Computed values

[r²SCAN] columbium in Fm-3m: calculated bandgap = 0.0 eV; vs experiment: Nb (Im-3m): band gap 0 eV (a metal, no gap)
[HSE] ZrSeS in P-4m2: calculated bandgap = 0.8 eV; vs experiment: ZrSeS (alloy, P-3m1): band gap 1.32 eV (optical absorption)
[WC] SnCd5Se3TeS2 in Cm: calculated bandgap = 0.0 eV
[HSE] Ba4As2O in I4mm: calculated bandgap = 1.2 eV
[HSE06+D3] C4H5N3O2 in P1, +2% uniaxial deformation along [010], cell otherwise fixed: calculated bandgap = 3.4 eV
[HSE] WPd5Te in P4/mmm: calculated bandgap = 0.0 eV
[GGA-PBEsol] B2 AgSc in Pm-3m, -0.5% biaxial strain in the (001) plane: calculated bandgap = 0.0 eV
[B3LYP] MgAu2F12 in P-4m2: calculated bandgap = 3.5 eV
[HSE06+D3] SiH3Cl in Cmc21: calculated bandgap = 6.9 eV
[optB88-vdW] LaF2I in R-3m, +3% biaxial strain in the (0001) plane: calculated bandgap = 2.8 eV
[LDA] Rb2GeClBr5 in I4mm, (001)-plane biaxial strain: +2.4%: calculated bandgap = 1.0 eV
[r²SCAN] Zr6TiV3Ag2 in Cmmm (remark: doubtful): calculated bandgap = 0.0 eV
[TM] Ga2S2Te in R-3m, -1% biaxial strain in the (0001) plane: calculated bandgap = 0.0 eV
[HSE] MnFeGe in Pmmn, at 4 GPa: calculated bandgap = 0.0 eV
[LDA] MnCdNi2 in I4/mmm: calculated bandgap = 0.0 eV
[r²SCAN] CaScZn2Ge2 in P-3m1, same cell size and shape as CaScCu2Ge2: calculated bandgap = 0.0 eV
[sX-LDA] Cd3PbS3Se in P4/mmm: calculated bandgap = 0.0 eV
[GGA-PBEsol] Zr3CrAl2C2 in P3m1: calculated bandgap = 0.0 eV
[HSE] Li3PO4 in Pnma, +3% biaxial strain in the (010) plane: calculated bandgap = 7.6 eV; vs experiment: unstrained Li3PO4 (Pnma): optical gap 8.37 eV (single crystal, 78 K, optical absorption edge at K = 100 cm-1)
[TPSSh] ordered Mg0.5Hg0.5Te in Pmn2_1, +1.5% [010] uniaxial strain: calculated bandgap = 1.3 eV
[HSE] HfNi4S4 in I-42m, (110)-plane biaxial strain: +0.5%: calculated bandgap = 0.0 eV
[HSE] LaCe2Fe3Ge9 in Fmm2, +0.5% biaxial strain in the (001) plane: calculated bandgap = 0.0 eV
[LDA] Y2FeCo3 in R-3m: calculated bandgap = 0.0 eV
[PBEsol+D3(BJ)] AgC2Se2O6F6 in P-1: calculated bandgap = 0.0 eV
[PBE0@PBE] ordered In0.5Al0.5N in P-4m2, at p = 2 GPa: calculated bandgap = 2.9 eV; vs experiment: In0.5Al0.5N (alloy, wurtzite, P63mc): optical gap 2.56 eV (film, sputtered on sapphire, degenerate n-type 10^20-10^21 cm-3, Burstein-Moss shifted)
[WC] Mg2Cd3ZnS6 in P2/m, -1% [001] uniaxial strain: calculated bandgap = 0.2 eV
[revM06] NiAs-type baria in P6_3/mmc, (11-20)-plane biaxial strain: -1.6%: calculated bandgap = 5.4 eV; vs experiment: unstrained BaO (NaCl structure, Fm-3m): band gap 3.98 eV (2 K, direct, at X)
[HSE] W2Ru7Co in P3m1, shear strain of +4.5% between the [1-100] and [0001] directions: calculated bandgap = 0.0 eV
[HSE06+D3] H8TiP2F6 in P-3m1: calculated bandgap = 7.1 eV
[GGA-PBEsol] CuHg2GaSe3S in Cc: calculated bandgap = 0.0 eV
[r²SCAN] SrLa2Cu3Ag3 in P-62m: calculated bandgap = 0.0 eV
[TM] NiGaSi2O6 in R3: calculated bandgap = 0.0 eV